At the PET-OMat-S (machine-learned potential) level, ordered CdS0.4Se0.4Te0.2 (I-4m2, #119) shows a volume of 29.5 Å³ per atom. Measurements on unstrained SnSe (Fm-3m) find a volume of 27.27 Å³/atom (diffraction). At the LDA level, rocksalt SnSe (Fm-3m, #225) (under uniaxial strain of +0.75% in the [001] direction) shows a volume of 26.5 Å³ per atom. According to PBE, Mn2Co3Ni3 (P-4m2, #115) has a volume of 11.1 Å³ per atom. At the PBE+D3(BJ) level, ordered WSe1.75Te0.25 (Pm, #6) ((001)-plane biaxial strain: -0.8%) shows a volume of 20.2 Å³ per atom.